Simulation summary

We ran GGA-PBEsol on TiZr5N5 (C2/m, no. 12) and found that its volume is 12.4 Å³/atom.
When Ag9Cu (P4/m, no. 83) (+3% (100) biaxial strain) is calculated with r²SCAN, the volume is 17.0 Å³/atom.
We ran GGA-PBEsol on face-centered cubic palladium and found that its volume is 14.5 Å³/atom. Experimentally, it has a volume of 14.75 Å³/atom (diffraction).
We ran GGA-PBEsol on ordered Sr2Zn0.5Cd0.5Pb2OS6 (P-4, no. 81) and found that its volume is 25.5 Å³/atom.
When C6H4F4Br2P2 (P-1, no. 2) (1.5 GPa) is calculated with rVV10, the volume is 13.7 Å³/atom.
When Ti2FePt (P4/mmm, no. 123) is calculated with GGA-PBEsol, the volume is 13.8 Å³/atom.
We ran r²SCAN on KMgBiCl6 (P312) (at 3 GPa) and found that its volume is 26.4 Å³/atom.
When In4Ga2Te3Se3 (P3m1, no. 156) (8 GPa) is calculated with MACE-MPA-0+D3(BJ) (machine-learned potential), the volume is 25.5 Å³/atom.
When ZrS2O6 (P-3m1) is calculated with HSE06+D3 (remark: doubtful: it relaxed to a cell whose proportions differ from the given one's by over 8%), the volume is 15.5 Å³/atom.
We ran PET-OMAD-S (machine-learned potential) on Mg2Cd5STe6 (Cm) (-1% uniaxial strain along [010]) and found that its volume is 32.3 Å³/atom.
We ran rVV10 on CBrN (P4/nmm, no. 129) (0.5 GPa) and found that its volume is 21.0 Å³/atom.
When T′-lanthanum cuprate (I4/mmm, no. 139) (+1.6% (100) biaxial strain) is calculated with GGA-PBEsol, the volume is 14.3 Å³/atom. As measured, unstrained La2CuO4 (Cmce) has a volume of 13.63 Å³/atom (diffraction).
When PbRu2S6 (P-31m, no. 162) (6 GPa) is calculated with HISS, the volume is 17.5 Å³/atom.
When ordered Cs0.5Rb0.5NaCdO2 (C2, no. 5) (+2.4% (001) biaxial strain) is calculated with PET-OMat-S (machine-learned potential), the volume is 20.0 Å³/atom.
We ran GGA-PBEsol on SrZnIn (C2/m, no. 12) and found that its volume is 25.7 Å³/atom.
When ZnCd3SeTe3 (R3m) is calculated with GGA-PBEsol, the volume is 31.2 Å³/atom.
When FeCoSn (P63/mmc, no. 194) is calculated with r²SCAN, the volume is 14.3 Å³/atom.
We ran GGA-PBEsol on Sc3CuPd (P2/m, no. 10) and found that its volume is 19.6 Å³/atom.
When Ta6V6PdPt3 (R3, no. 146) is calculated with MACE-MPA-0 (machine-learned potential), the volume is 15.8 Å³/atom.
When Hf6NiBi2 (P-62m, no. 189) is calculated with r2SCAN+rVV10, the volume is 21.1 Å³/atom.
When Nb5MoCo4 (P4/mmm, no. 123) is calculated with r²SCAN, the volume is 14.6 Å³/atom.
We ran PET-OMAD-S (machine-learned potential) on Sc6NiPt3Cu6 (P-6) (at 6 GPa) and found that its volume is 15.5 Å³/atom.
We ran r2SCAN+D3(BJ) on C9H11NO3 (P1) and found that its volume is 8.9 Å³/atom. As measured, C9H11NO3 (P1) has a volume of 9.32 Å³/atom (173 K, diffraction).
When SrBi2O6 (P-31m, no. 162) is calculated with r²SCAN, the volume is 16.1 Å³/atom. Measurements on it find a volume of 15.77 Å³/atom (diffraction).
When Ni12AlAgCu2 (P-1, no. 2) (+1.5% (010) biaxial strain) is calculated with EAM (force field), the volume is 11.9 Å³/atom.
When IrPd2 (I4/mmm) is calculated with PET-MAD-S 1.6 (machine-learned potential), the volume is 14.6 Å³/atom.
We ran GGA-PBEsol on ordered Mg2Zn0.5Hg0.5As2 (P3m1, no. 156) (-4.5% strain applied along the [0001] axis) and found that its volume is 20.2 Å³/atom.
We ran N12 on half-Heusler ErNiSb and found that its volume is 20.6 Å³/atom. As measured, it has a volume of 20.55 Å³/atom (diffraction).
We ran r2SCAN+D4 on C6H14N4O4S2 (P-1) (at 2 GPa) and found that its volume is 8.8 Å³/atom. Measurements on C6H14N4O4S2 (P-1) at ambient pressure find a volume of 10.85 Å³/atom (300 K, diffraction).
We ran HSE on ordered Ga0.75Al0.25P0.25As0.75 (Pmm2, no. 25) (+3% strain applied along the [100] axis) and found that its volume is 22.6 Å³/atom.
We ran GGA-PBEsol on Cu6Sn (R-3m, no. 166) (+0.75% (10-10) biaxial strain) and found that its volume is 12.9 Å³/atom.
When AlS2 (P-1, no. 2) is calculated with rev-vdW-DF2, the volume is 22.1 Å³/atom.